- WMoSe2Te2 in Cm: r²SCAN computed energy gap 0.88 eV
- hexagonal La2O3 in P-3m1, under +1% of biaxial strain in the (0001) plane: HSE06@PBE computed largest E_g near the Fermi energy 5.518 eV, computed energy of the lowest unoccupied state relative to the highest occupied state 5.518 eV; vs expt.: unstrained La2O3 (P-3m1): band gap = 5.5 eV (optical edge)
- SbTe2I in Pmma, neutral Sb vacancy, 32-atom cell: GGA-PBEsol N(E) within ~0.4 eV of E_F 0.402 states/eV per atom
- Ti2Ru3RhAl2 in P4/mmm, Au substituting for Rh, 1 in 4: GGA-PBEsol a-axis length 3.052 Å, lattice constant c 11.98 Å, ⟨d_NN⟩ (dopant site, 14-fold coordination) 2.866 Å, ΔV_atom/V_atom 1.033 %
- TiPtSe₃Te, P_Te defect in a sheet, on 1 of 6 sublattice sites: GGA-PBEsol (remark: doubtful) work function φ 4.65 eV
- ordered Si₁.₅Ge₀.₅C in I4̄m2, (100)-oriented surface, 6.5-Å-thick slab: GGA-PBEsol mean nearest-neighbour distance 1.940 Å, height difference between the highest and lowest nuclei in the film 5.657 Å, separation of the closest pair of atoms 1.820 Å
- ordered In₀.₅Ga₀.₅S in P3̄m1, nanosheet, 2L: r2SCAN+D3(BJ) direction-averaged hole mass m_h (harmonic mean) 6.549 mₑ
- TiP2O7 in Pa-3: LDA (remark: doubtful: it includes the strain energy of another functional's geometry) formation energy from the elements -2.71 eV per atom
- AgTaS₃ in Cmcm: r²SCAN N(E) within ~0.4 eV of E_F 0.039 states/eV per atom
- MoPt in Pmma, (001) surface, 9.8 Å film: GGA-PBEsol work function φ 5.22 eV
- layered hexagonal AlN, (0001)-oriented surface, 10.4-Å-thick slab: GGA-PBE computed energy gap 3.25 eV; vs expt.: bulk AlN (2H, P63mc): band gap = 6.2 eV (300 K)
- FeTeSe in Pmn2₁, (100)-oriented surface, 3.8-Å-thick slab: MS2 (remark: doubtful) work function φ 5.04 eV
- δ-GaSe, nanosheet, 2L: LDA electron band mass 0.13 mₑ
- MoCrAl in I4mm, (110)-oriented surface, 10.8-Å-thick slab: GGA-PBEsol (remark: doubtful) N(E) within ~0.2 eV of E_F 0.863 states/eV per atom
- RhMnS4 in P21/c, (010) surface, 11.0 Å film: GGA-PBEsol (remark: doubtful) ionization potential (IP) 4.81 eV
- TaNb₂N₃ in P6̄m2, Nb_Ta× defect, 24-atom supercell: AM05 N(E) within ~0.4 eV of E_F 0.115 states/eV per atom
- TaMoS₂Se₂ in P3m1, Nb_Mo defect, on 1 of 4 sublattice sites: LDA N(E) within ~0.4 eV of E_F 0.478 states/eV per atom
- TiSi4C5 in R3m: GGA-PBEsol computed largest E_g near the Fermi energy 0.893 eV, computed energy of the lowest unoccupied state relative to the highest occupied state 0.893 eV
- MgGeCS in Pmm2, Va_S× defect, 32-atom supercell: r²SCAN mean outward NN displacement Δr around the defect -0.056 Å, largest atomic shift in the host crystal 0.224 Å
- NbAs₂ in C2/m, (100)-oriented surface, 4.1-Å-thick slab: LDA (remark: doubtful: it includes the strain energy of another functional's geometry) surface energy per unit area 1.39 J/m²
- ZnSiN₂ in P3m1: GGA-PBEsol elastic Debye temperature θ_D 670.8 K
- rock-salt KCl in Fm-3m, neutral O interstitial, 32-atom cell: GGA-PBE largest atomic shift in the host crystal 0.586 Å
- ordered AlTa₀.₇₅Nb₀.₂₅Te₄, nanosheet: GGA-PBEsol mean nearest-neighbour distance 2.757 Å, thickness between the outermost atoms 3.512 Å, a-axis length 13.78 Å, b lattice parameter 14.33 Å, average distance from Nb to its 6 nearest neighbors 2.787 Å, average distance from Ta to its 6 nearest neighbors 2.779 Å
- Mg₅ZnO₆ in C2/m: GGA-PBEsol a-axis length 13.00 Å, b lattice parameter 2.987 Å, lattice constant c 5.967 Å, crystal density 4.165 g/cc, mean nearest-neighbour distance 2.102 Å, lattice parameter β (conventional cell) 103.3 deg